Simulation summary

| Compound | Symmetry | System | lab value | Theory | Remark | Calculated E_gap [eV] |
|---|---|---|---|---|---|---|
| ScIr₂Al | Fm3̄m, #225 | - | - | HSE06 | - | 0.00 |
| CaMgP₈ | P1̄, #2 | - | - | DD-r²SCANH | - | 1.46 |
| Ni₃MnO₄ | I4/mmm, #139 | - | - | r²SCANh | - | 2.17 |
| CaSn₂As₂ | R3̄m, #166 | - | - | HSE06 | - | 0.00 |
| CaHgF₄ | P4/mmm, #123 | - | - | DD-RSH-CAM with spin-orbit coupling | - | 7.34 |
| Mg₃NF₃ | Pm3̄m, #221 | - | - | GW (G0W0@r²SCAN) | - | 7.11 |
| KBaBiWO₆ | R3, #146 | - | - | DD-r²SCANH with spin-orbit coupling | - | 3.22 |
| LiLa₃Ta₂O₈F₄ | C2/c, #15 | - | - | r2SCAN | - | 4.95 |
| Bi8W7Se8S18 | P3 | no spin | - | r²SCAN+rVV10 | - | 0.39 |
| MgTi3V2Si2O16 | C2/m | - | - | HSE06 | - | 3.77 |
| Al₁₄As₃P₁₁ | P3, #143 | - | - | r²SCAN+rVV10 | - | 2.18 |
| Hf₁₁RuN₁₆ | P2, #3 | - | - | r²SCANh | - | 0.99 |
| Sb₃(AsN₂)(N₃)₈ | P1̄, #2 | - | - | r²SCAN+rVV10 | - | 1.57 |
| Tl₃Nd₃WO₁₂ | R3, #146 | - | - | HSE06 | 4f levels left out | 3.32 |
| Sr₄PtTi₃O₁₂ | P4/mmm, #123 | NM calculation | - | r2SCAN | - | 1.49 |
| Ca₃Cd₂O₅ | C2/m, #12 | - | - | r²SCAN+rVV10 | - | 2.79 |
| Ca₂ZnSn₂O₇ | Cmc2₁, #36 | - | - | G0W0 with spin-orbit coupling | - | 4.32 |
| K₁₆Cd₈Te₁₅ | P1, #1 | - | - | r²SCAN+rVV10 | - | 1.73 |
| KNdS₂ | R3̄m, #166 | - | - | HSE06 | 4f levels left out | 3.12 |
| CuInSi₂P₄ | I4̄, #82 | - | - | DD-r²SCANH with spin-orbit coupling | - | 1.61 |
| Pb₂SF₂ | I4/mmm, #139 | - | - | HSE06 | - | 1.66 |
| NiAs-type BeSe | - | - | BeSe (F-43m): band gap = 4.2 eV | HSE06 | - | 1.04 |
| NaBiS₂ | Fd3̄m, #227 | - | NaBiS2 (alloy, Fm-3m): band gap = 1.4 eV (nanostructure, optical absorption) | HSE06 with spin-orbit coupling | - | 1.70 |
| NaLa7Ta7IO32 | P1 | - | - | r²SCANh | - | 4.45 |